PET-OMAD-S (machine-learned potential) predicts that osbornite (NTi) (+0.5% axial strain in the [111] direction) has an average volume per atom of 9.3 Å3/atom. As measured, unstrained NTi (Fm-3m) has a volume of 9.51 Å³/atom (diffraction).
PET-OMAD-S+D3(BJ) (machine-learned potential) predicts that I<sub>2</sub>K<sub>2</sub>Na<sub>2</sub>O in I4/mmm has an average volume per atom of 28.1 Å3/atom.
DFT (PBEsol) predicts that NbPtSi in F-43m has a stiffness matrix element C44 of 39.83 GPa, a Poisson's ratio (Voigt–Reuss–Hill average) of 0.422, an aggregate compressional wave velocity V<sub>P</sub> of 4.859 km/s, a transverse wave speed c<sub>T</sub> in a polycrystalline solid of 1.781 km/s and a Debye characteristic temperature from elastic data of 231.9 K.
DFT-LDA predicts that GeO<sub>6</sub>Sc<sub>2</sub>Ti in R3 ((0001) plane strained biaxially by +2%) (remark: doubtful) has a m<sub>h</sub>* (harmonic average over directions) of 6.285 m_e.
SevenNet-l3i5 (machine-learned potential) gives HfPtSi in Pnma a formation enthalpy of -1.11 eV atom⁻¹.
PBE+D3(BJ) predicts that SSbScTe<sub>2</sub> in R3m (in the unit cell of InSbSTe<sub>2</sub>) has a conduction-band effective mass of 0.35 m_e.
DFT (PBEsol) predicts that α-Sn2P2O7 in P21/c (+3% biaxial strain in the (001) plane) has an average volume per atom of 16.0 Å3/atom. Measurements on unstrained Sn2P2O7 (P-1) find a volume of 15.01 Å³/atom (93 K, diffraction).
r2SCAN meta-GGA predicts that Li5TaO5 in C2/m (remark: doubtful: it includes the strain energy of another functional's geometry) has a formation enthalpy of -2.58 eV atom⁻¹.